* monoclinic Cd2K2SSe2 (C2/m): GGA-PBEsol volume 29.0 Å³/atom
* tetragonal Zn3Se2Te (I-4m2): PET-OMat-S+D3(BJ) (machine-learned potential) volume 24.5 Å³/atom
* Ca4LaB3O10 (Cm), at 5 GPa: r²SCAN volume 12.4 Å³/atom; vs experiment: Ca4LaB3O10 (Cm) at ambient pressure: volume = 13.01 Å³/atom (diffraction)
* monoclinic GaNi4Nb (C2/m), -1% biaxial strain parallel to (010): GGA-PBEsol volume 12.0 Å³/atom
* L12 Pd3Fe: HSE12 volume 14.5 Å³/atom
* AgAlSeTe (Cc): GGA-PBEsol volume 26.8 Å³/atom
* cubic AuSr2Sb (Fm-3m): vdW-DF3-opt2 volume 29.7 Å³/atom
* ScCdNi4 (F-43m), +1% uniaxial strain along [001]: GGA-PBEsol volume 13.0 Å³/atom
* tetragonal Al2GaHf (P4/mmm): revTPSS volume 16.5 Å³/atom
* orthorhombic InHg2KSe4 (I222): r²SCAN volume 31.5 Å³/atom
* monoclinic Al5GaN5As (Cm): r²SCAN volume 12.1 Å³/atom
* MoSi2-type AlCr2, ε_[100] = +1%, uniaxial: HSE volume 12.3 Å³/atom